Calculated properties

At the r2SCAN meta-GGA level, monoclinic Si6ON7 (Pm, #6) (close dopant pair) (remark: doubtful: it includes the strain energy of another functional's geometry) shows a pair interaction energy (negative = attractive) of -2.764 eV.

At the MACE-MPA-0 (machine-learned potential) level, substitutional Cu on the Zn site in orthorhombic Al2ZnO4 (Cmcm, #63) (1/6 substitution) shows a substitution energy of 2.05 eV.

At the DFT (PBE) level, neutral H at an interstitial site in rock-salt HfC (Fm-3m, #225) (32-atom simulation cell) shows a near-Fermi-level density of states (DOS, window half-width ≈ 0.4 eV) of 0.143 states/eV per atom.

According to DFT (PBE), a (001)-oriented orthorhombic Sn surface (Cmce, #64) (6.5 Å thick) has a calculated E_gap of 0.00 eV. As measured, bulk Sn (α) has a band gap of 0.0 eV (300 K, direct).

According to PW91, the (10-10) surface of delafossite CuRhO2 (R-3m) (5.4 Å film) has a calculated E_gap of 0.00 eV. In experiments on bulk CuRhO2 (3-layer polytype, R-3m), the band gap is 1.9 eV (powder, absorption edge in diffuse reflectance).

According to r2SCAN meta-GGA, rhombohedral Ti7CN6 (R-3m, #166) has a unit-cell parameter a of 3.002 Å and a c-axis length of 51.48 Å.

According to DFT (PBEsol), N substituting for O (next to 1 Nb and 2 W) in WNbO4 (Cmmm) (25% N) has a near-Fermi-level density of states (DOS, window half-width ≈ 0.4 eV) of 0.495 states/eV per atom.

At the MACE-MPA-0 (machine-learned potential) level, orthorhombic Al8Cu3Ni2Co3 (Pmm2, #25) shows a V/N of 12.2 Å3/atom.

According to DFT (PBEsol), W substituting for V in VCoSb (F-43m) (1 in 8) has a near-Fermi-level density of states (DOS, window half-width ≈ 0.4 eV) of 1.006 states/eV per atom, a spin polarisation in the vicinity of the Fermi level of 82.61 %, a total spin magnetic moment of the cell of 8.996 μB and a maximum spin magnetic moment on a single atom of 1.418 μB.

According to HSE06@PBE, substitutional Cd on the Ga site in a sheet of ordered In0.5Ga0.5Te (1/9 substitution) has a maximum spin magnetic moment on a single atom of 0.060 μB.

At the DFT (PBEsol) level, a (11-20)-oriented rhombohedral Lu2PBi surface (R-3m, #166) (8.0 Å thick) shows an E_surf of 1.24 J/m^2.

According to SevenNet-l3i5 (machine-learned potential), β-CuCl has a V/N of 19.7 Å3/atom. In the lab, it shows a volume of 21.25 Å³/atom (diffraction).

At the DFT (PBEsol) level, a (110) film of AlSb (about 8 Å thick, with As for the outermost Sb) shows a work function of 4.89 eV.

According to DFT (PBEsol), hexagonal MoP has a formation energy of -0.76 eV per atom.

According to vdW-DF, substitutional Ag on the Au site in orthorhombic AuLa (Cmcm, #63) (doped at 1 in 12, biaxially strained by -0.5% in the (001) plane) (remark: doubtful: it includes the strain energy of another functional's geometry) has a substitution energy of 1.15 eV.

According to MACE-MPA-0 (machine-learned potential), wolframite InTaO4 (P2/c) has a G_VRH of 65.05 GPa, a polycrystalline Young's modulus (Hill) of 172.4 GPa, a Hill-averaged Poisson ratio of 0.325, a longitudinal wave velocity of the polycrystalline aggregate of 5.619 km/s, a polycrystalline shear wave velocity of 2.862 km/s and a Debye temperature from elastic constants of 411.0 K.

According to PET-OMat-S (machine-learned potential), monoclinic Al5Cu4Ag (Cm, #8) has a G_VRH of 49.37 GPa and a polycrystalline Young's modulus (Hill) of 127.5 GPa.

At the DFT (PBEsol) level, a (101)-oriented tetragonal CuO surface (P42/mmc, #131) (10.1 Å thick) shows a work function of 5.47 eV. In the lab, CuO (C2/c) shows a work function of 5.34 eV (photoelectric threshold of semiconductor, surface possibly not fully clean).

According to DFT (PBE), the (100) surface of In4AlP5 (I-4) (13.9 Å film) has a calculated direct band gap of 1.125 eV. In the lab, Al0.2In0.8P (P63mc) shows a band gap of 1.8 eV (nanostructure, 300 K, broad cathodoluminescence peak assigned to the shell).

According to DFT (PBE), tetragonal NbAgLi2S4 (P-42m, #111) has a conduction-band effective mass of 1.21 m0.

According to r2SCAN+SOC, a (100)-oriented tetragonal ThSbTe surface (P4/nmm, #129) (10.9 Å thick) (remark: doubtful: it includes the strain energy of another functional's geometry) has an E_surf of 0.78 J/m^2.

According to optB88-vdW, neutral antisite S on the W sublattice in a sheet of WS2 (36-atom simulation cell) has an electron affinity (EA) of 4.95 eV.

According to DFT (PBE), a (11-20)-oriented trigonal ordered Ga0.5Al0.5As surface (P3m1, #156) (10.1 Å thick) has an electron affinity (EA) of 3.91 eV.

At the MACE-MPA-0+D3(BJ) (machine-learned potential) level, a sheet of CdZnCl4 (C2/m) (2 layers) shows a cleavage energy of 0.23 J/m^2.